Pb2BaN2 (P-3m1, #164); hybrid DFT (HSE06); volume 22.5 Å³ per atom
CuTlSe2 (P-4m2); DFT (PBEsol); formation enthalpy -0.20 eV atom⁻¹; vs observed: CuTlSe2 (I-42d): formation enthalpy -97.91 kJ/mol, or -0.2537 eV/atom (298 K, EMF with Cu4RbCl3I2 solid electrolyte)
AuCaAs (P-6m2, #187); DFT (PBEsol) (remark: without LO-TO splitting); highest-frequency Γ mode without LO–TO splitting 193 cm⁻¹
Ta (Im-3m, #229), +2% uniaxial strain along [001], other dimensions held; DFT (r2SCAN); phonon-limited in-plane resistivity ρab at 300 K 15.44 micro-ohm cm; phonon-induced electrical resistivity in the c direction at 300 K 16.05 micro-ohm cm; electron-phonon coupling constant λ 1.056; electron mean free path λ (300 K) 3.155 nm; vs observed: unstrained Ta (Im-3m): electron–phonon coupling constant 0.69 (empirical, from tunnelling or Tc measurements); unstrained Ta (bcc, Im-3m): resistivity 12.4 μΩ cm (293 K), resistivity 12.4 μΩ cm (291 K)
Ga2Mn4VTa (I4/mmm, #139); DFT (r2SCAN) (remark: doubtful); volume 14.1 Å³ per atom
PtNbHfS6 (P3m1, #156); DFT (PBEsol) (remark: doubtful: it includes the strain energy of another functional's geometry); formation enthalpy -1.08 eV atom⁻¹
Pt2ZnBaO6 (Amm2, #38); TASK; hole conductivity effective mass (directional harmonic mean) 3.729 m₀
CoRhAg2Te8 (C2/m); DFT (PBEsol); volume 24.6 Å³ per atom
Zn4AuAg5 (C2, #5); hybrid DFT (HSE06); density of states N(E) averaged over approximately EF ± 0.4 eV 0.231 states/eV per atom
Ir2TaSc (Pm, #6); r²SCAN+SOC; volume 16.4 Å³ per atom
Au2ZnGeS4 (I-42m); vdW-DF-cx; lowest optical-branch frequency at the BZ center (negative for an imaginary mode) -39.68 cm⁻¹
ordered AlAs0.25Sb0.75 (P-4m2, #115), +1% uniaxial strain along [100]; PET-MAD-S 1.6 (machine-learned potential); volume 27.9 Å³ per atom
CuAgIn (Cc); r²SCAN+rVV10; formation enthalpy 0.01 eV atom⁻¹
FeB2 (Pnma), at 15 GPa; PBE0; calculated energy gap 1.85 eV
Ti2Te (P63/mmc, #194), on the lattice of Pt2Te; HISS; magnetic moment per atom 0.79 μB/atom
Al7Ag (Cmmm, #65); SG4; volume 16.3 Å³ per atom
monoclinic AgCNS, at 8 GPa; DFT (PBEsol) (remark: without LO-TO splitting); highest-frequency Γ mode without LO–TO splitting 2167 cm⁻¹; vs observed: AgCNS (C2/c) at ambient pressure: highest zone-centre phonon 2150 cm⁻¹ (powder, Raman)
K2TeBr4I2 (I4/mmm); hybrid DFT (HSE06); volume 38.8 Å³ per atom
Pt3AuAl8 (Pm-3m); DFT (r2SCAN); lowest optical-branch frequency at the BZ center (negative for an imaginary mode) 101.0 cm⁻¹
M'-TaLuO4; DFT (r2SCAN); mean Lu-site bond distance (CN = 6) 2.270 angstrom
NiSrSi (P4/nmm, #129); hybrid DFT (HSE06) (remark: without LO-TO splitting); highest-frequency Γ mode without LO–TO splitting 352 cm⁻¹
Sn7GeAs8Se8 (P2, #3), at 3 GPa; SCAN+rVV10; calculated min. direct gap 1.346 eV
CuHgSTe (R3m, #160); MACE-MPA-0 (machine-learned potential); bulk modulus B0 43 GPa
WP2 (C2/m, #12); PET-OMat-S (machine-learned potential); volume 14.9 Å³ per atom; vs observed: volume 14.60 Å³/atom (diffraction)